{"compound": "monoclinic KTlCu4Nb2S8", "space_group": "Pm", "method": "r²SCAN", "average volume per atom [Å³ per atom]": 24}
{"compound": "hexagonal Cu2Zn4GeSi", "space_group": "P-6m2", "system": "on the lattice of Rh2Zn4GeSi", "method": "LDA", "electronic DOS in a window of about ±0.2 eV centered on the Fermi energy [states/eV per atom]": 0.300}
{"compound": "rhombohedral Ir3Au", "space_group": "R-3m", "method": "r²SCAN", "remark": "without LO-TO splitting", "highest-frequency Γ mode without LO–TO splitting [cm-1]": 201}
{"compound": "tetragonal CdZnGe2P4", "space_group": "I-4", "method": "HSE", "computed bandgap energy [eV]": 1.8}
{"compound": "rhombohedral BaAgZn2", "space_group": "R3m", "method": "r²SCAN", "E_form [eV/atom]": -0.2}
{"compound": "monoclinic Rb2AuCuS2", "space_group": "C2/m", "method": "GGA-PBEsol", "G_H [GPa]": 7.33, "polycrystalline Young's modulus (Hill) [GPa]": 19.35, "Hill-averaged Poisson ratio": 0.320, "v_L (polycrystal) [km s⁻¹]": 2.509, "shear sound speed (polycrystalline) [km s⁻¹]": 1.291}
{"compound": "tetragonal Ag2InGaTe4", "space_group": "I-4", "system": "at 2 GPa", "method": "GW (G₀W₀@HSE06)", "computed min. direct gap [eV]": 1.475, "observed": "AgGa0.5In0.5Te2 (alloy, I-42d): band gap = 1.14 eV (film, optical absorption)"}
{"compound": "Rh2ZnAl", "space_group": "P4/mmm", "method": "MACE-MPA-0 (machine-learned potential)", "lowest zone-center optical phonon frequency (negative if imaginary) [cm-1]": 126.8}
{"compound": "orthorhombic magnesium titanate", "space_group": "Cmcm", "method": "GGA-PBEsol", "conduction-band effective mass [m_0]": 1.10}
{"compound": "wurtzite CdO", "space_group": "P63mc", "system": "-1% uniaxial strain along [1-100]", "method": "MACE-MPA-0 (machine-learned potential)", "lowest zone-center optical phonon frequency (negative if imaginary) [cm-1]": 53.40}
{"compound": "CaLaZnSbO6", "space_group": "Cm", "method": "HISS+SOC", "computed min. direct gap [eV]": 5.570, "G_H [GPa]": 59.87, "polycrystalline Young's modulus (Hill) [GPa]": 159.7, "Hill-averaged Poisson ratio": 0.333, "v_L (polycrystal) [km s⁻¹]": 6.188, "shear sound speed (polycrystalline) [km s⁻¹]": 3.094}
{"compound": "monoclinic NaSr2AcTe2Se2", "space_group": "P2/m", "method": "GGA-PBEsol", "compression modulus [GPa]": 39}
{"compound": "monoclinic Be3Cd2STe4", "space_group": "Cm", "method": "r²SCAN", "average volume per atom [Å³ per atom]": 25}
{"compound": "tetragonal Nb2WZn", "space_group": "P4/mmm", "method": "r²SCAN", "lowest zone-center optical phonon frequency (negative if imaginary) [cm-1]": 145.8}
{"compound": "Cs2LiInCl6", "space_group": "P-3m1", "system": "-0.75% uniaxial strain along [1-100]", "method": "HSE", "lowest zone-center optical phonon frequency (negative if imaginary) [cm-1]": 29.97}
{"compound": "SrCa5Ga4As8", "space_group": "C2", "method": "HSE", "computed bandgap energy [eV]": 1.2}
{"compound": "tetragonal BaMn2PAs", "space_group": "I4mm", "method": "GGA-PBEsol", "compression modulus [GPa]": 88}
{"compound": "BaSrCa2O4", "space_group": "P4/mmm", "method": "GGA-PBEsol", "average volume per atom [Å³ per atom]": 17}
{"compound": "monoclinic Sn5Ge4Pb3", "space_group": "Cm", "method": "PET-OMat-S (machine-learned potential)", "lowest zone-center optical phonon frequency (negative if imaginary) [cm-1]": 16.81}
{"compound": "triclinic Se5S3", "space_group": "P1", "system": "at 2 GPa", "method": "HSE06+D3", "distance from S to its farthest first-shell neighbor [angstrom]": 2.269, "volume strain ε_V [%]": -16.25}
{"compound": "LiCuGa2Se4", "space_group": "I-42m", "system": "+1% uniaxial strain along [100], other dimensions held", "method": "HSE", "remark": "without LO-TO splitting", "highest-frequency Γ mode without LO–TO splitting [cm-1]": 365}
{"compound": "Mn3Co5RuBi3", "space_group": "Imm2", "method": "PBEsol+DMFT", "long-time d-shell moment in the paramagnet (maximum over sites) [μ_B]": 3.692, "largest unscreened (instantaneous) d-shell local moment [μ_B]": 3.810}
{"compound": "SrSF6", "space_group": "C2", "method": "HSE", "computed bandgap energy [eV]": 6.3}
{"compound": "trigonal MoPt2Au2", "space_group": "P-3m1", "system": "+2% uniaxial strain along [1-100]", "method": "MACE-MPA-0 (machine-learned potential)", "remark": "without LO-TO splitting", "highest-frequency Γ mode without LO–TO splitting [cm-1]": 158}
{"compound": "tetragonal zirconium monosulfide", "space_group": "P4/nmm", "system": "+1% biaxial strain in the (001) plane", "method": "HSE", "electronic DOS in a window of about ±0.2 eV centered on the Fermi energy [states/eV per atom]": 0.534, "strain energy [meV atom⁻¹]": 2.163, "direction-averaged in-plane stress σ_ip (positive for tension) [GPa]": 1.073}
{"compound": "CaMg3AsSe2Cl", "space_group": "Immm", "method": "HSE", "density [g/cm3]": 3.543, "avg. NN distance r_NN [angstrom]": 2.657, "unit cell dimension a [angstrom]": 5.404, "unit-cell parameter b [angstrom]": 5.657, "cell parameter along the c axis [angstrom]": 11.69, "average nearest-neighbor distance around Ca (CN = 6) [angstrom]": 2.848}
{"compound": "monoclinic rubidium carbodiimide", "space_group": "C2/m", "method": "MS0", "average volume per atom [Å³ per atom]": 21}
{"compound": "In3NAs2", "space_group": "P3m1", "method": "GGA-PBEsol", "unit cell dimension a [angstrom]": 4.026, "cell parameter along the c axis [angstrom]": 10.08, "density [g/cm3]": 5.965, "avg. NN distance r_NN [angstrom]": 2.397, "shortest bond length from As to its first coordination sphere [angstrom]": 2.559, "distance from As to its farthest first-shell neighbor [angstrom]": 2.644}
{"compound": "triclinic Y2W2O9", "space_group": "P-1", "method": "GGA-PBEsol", "average volume per atom [Å³ per atom]": 12}
{"compound": "Ta6Zn2GaAl3", "space_group": "C2", "method": "HSE", "E_form [eV/atom]": -0.2}
{"compound": "rhombohedral La3Au3Bi2SbH3", "space_group": "R3", "method": "r²SCAN0", "computed min. direct gap [eV]": 1.656}
{"compound": "rhombohedral Ga2Sc2AlN5", "space_group": "R3m", "system": "at 3 GPa", "method": "r²SCAN+D3(BJ)-ATM", "mean electronic dielectric constant ε_∞": 7.836, "direction-averaged n(0)": 2.799}